Computed values

TiPdSi (space group Pnma), (010) slab, 7.5-Å-thick slab
functional: HSE06
remark: doubtful: it includes the strain energy of another functional's geometry
surface energy γ: 2.37 J m-2

zircon (ZrSiO4), Si-site As (AsSi), site fraction 1/6
functional: r2SCAN0
remark: doubtful: the run may have ended in a false, metastable or unconverged electronic or spin state
calculated maximum gap around the Fermi energy: 3.851 eV
calculated HOMO-LUMO gap: 0.000 eV
net spin magnetic moment per cell: 0.500 μ_B
highest spin moment of any atom: 0.102 μ_B
measured: undoped ZrSiO4 (body-centred tetragonal, I41/amd): band gap 6.5 eV (approximate experimental value)

TiO (space group P-62m), Li substituting for Ti (3-fold site), 1 in 18
functional: GFN1-xTB (tight binding)
electronic DOS in a window of about ±0.4 eV centered on the Fermi energy: 1.048 states/eV per atom

Ba2GaSnAs (space group P21/m), (100) slab, 15.0-Å-thick slab
functional: HSE12s+SOC
electron affinity χ: 2.85 eV

CaMg2Ir (space group Cmcm), Mg-site Ag (AgMg), site fraction 1/16
functional: r2SCAN+SOC
electronic DOS in a window of about ±0.4 eV centered on the Fermi energy: 0.418 states/eV per atom

V3TaNb2C6 (space group P-1), Nb-site Zr (Zr_Nb), site fraction 1/4
functional: HSE06
electronic DOS in a window of about ±0.4 eV centered on the Fermi energy: 0.334 states/eV per atom

MoSn2O6 (space group P42/mnm), (001) slab, 19.4-Å-thick slab
functional: HSE06
remark: doubtful
electron affinity χ: 4.00 eV

Pd3AuBi6Sb2 (space group R-3), (0001) slab, 4.0-Å-thick slab
functional: HSE06
remark: doubtful: the cells may differ in a second way, such as a distortion that only some of them made, so their differences needn't come from the stated change
electronic DOS in a window of about ±0.2 eV centered on the Fermi energy: 0.367 states/eV per atom

RbKSb2S4 (space group C2), (100) slab, 15.2-Å-thick slab
functional: AM05
remark: doubtful: it includes the strain energy of another functional's geometry
surface energy γ: 0.23 J m-2

In4GaP3Sb2 (space group I-4m2), neutral Sb vacancy, 30-atom cell
functional: r²SCAN
mean radial displacement of the defect's first coordination shell (positive outward): -0.458 Å
largest atomic shift in the host crystal: 0.545 Å

Zr5Se8 (space group R-3m)
functional: MVS
electronic DOS in a window of about ±0.4 eV centered on the Fermi energy: 0.417 states/eV per atom

WMoS3Se (space group Pm), sheet, layer number N = 1
functional: PBE0@PBE
calculated band gap Eg: 2.97 eV

CoN2O2I (space group Pnma), neutral N vacancy (site 2 of 2), 48-atom cell
functional: r2SCAN+rVV10
net spin magnetic moment per cell: 1 μ_B
highest spin moment of any atom: 1.126 μ_B

RbO2F2 (space group C2/m), (100) surface, 10.0 Å film
functional: r²SCAN
electronic DOS in a window of about ±0.2 eV centered on the Fermi energy: 0.560 states/eV per atom

HfTiSe4 (space group Imma), neutral F interstitial defect (F_i), 24-atom cell, chemical potentials of the pure elements
functional: PBEsol
defect formation energy: -0.32 eV

LaAsS (space group Pnma), neutral antisite As on the S sublattice (AsS), 48-atom cell, chemical potentials of the pure elements
functional: MACE-MPA-0+D3(BJ) (machine-learned potential)
defect formation energy: 2.55 eV

Pt2CuAl (space group I4/mmm), (100) slab, 4.0-Å-thick slab
functional: optB88-vdW
electronic DOS in a window of about ±0.2 eV centered on the Fermi energy: 0.413 states/eV per atom

sodium hexafluorotitanate (Na2TiF6) (space group P-31m), neutral Na interstitial (Na_i), 27-atom host supercell
functional: PBEsol
net spin magnetic moment per cell: 1 μ_B
highest spin moment of any atom: 0.259 μ_B

FGT (Fe3GeTe2) (space group P63/mmc)
functional: r2SCAN+D3(BJ)
length of lattice vector a: 4.034 Å
c-axis length: 16.54 Å
measured: a = 3.991, c = 16.33 Å (layered hexagonal)

MgYRh (space group Pnma)
functional: mBEEF
electronic DOS in a window of about ±0.4 eV centered on the Fermi energy: 0.494 states/eV per atom

L12 Fe3Pt (space group Pm-3m), Ti substituting for Fe, 1 in 24
functional: r²SCAN
remark: doubtful: it includes the strain energy of another functional's geometry
ΔE_sub: -0.90 eV

TiMoSTe3 (space group P3m1), neutral Te interstitial (Te_i), 54-atom host supercell
functional: r²SCAN
calculated HOMO-LUMO gap: 0.097 eV

LuScO2 (space group R-3m), (11-20) slab, 5.2-Å-thick slab
functional: PBEsol
calculated band gap Eg: 0.00 eV

Ta4AuC2As (space group P-6m2)
functional: PBEsol
bulk modulus B: 235 GPa

Sr2In2O5, (100) film, about 14 Å thick (on the ordered crystal's own axes), with Ca for the outermost Sr
functional: HISS
VBM depth below vacuum: 5.57 eV

Sr2Au3Ga (space group Pmm2)
functional: mBEEF
electronic DOS in a window of about ±0.4 eV centered on the Fermi energy: 0.500 states/eV per atom

In3Ga3P5As (space group Pm), neutral vacancy on the P sublattice (VP) (site 3 of 5), 24-atom host supercell
functional: HSE06
calculated HOMO-LUMO gap: 0.000 eV

BaAgInP2 (space group C2/m), (001) slab, 9.1-Å-thick slab
functional: HSE12
VBM depth below vacuum: 3.36 eV

CoNiGe4 (space group Fmmm), neutral vacancy on the Ni sublattice (VNi), 24-atom cell, chemical potentials of the pure elements
functional: r2SCAN+rVV10
defect formation energy: 0.86 eV

Co2Ni2PdSi10 (space group Imm2)
functional: r²SCAN
formation enthalpy: -0.36 eV/atom

Mn2HfZr2S8 (space group C2/m)
functional: PBEsol
electronic DOS in a window of about ±0.4 eV centered on the Fermi energy: 0.251 states/eV per atom
spin polarization ratio near the Fermi energy: 5.52 %
highest spin moment of any atom: 3.931 μ_B
Mn2Zr3S8–Mn2Hf3S8 mixing energy (C2/m endmembers as reference): -1.131 meV atom⁻¹

Rb2SrSn2Se4 (space group C2/m), (100) slab, 7.9-Å-thick slab
functional: PBEsol
electron affinity χ: 3.22 eV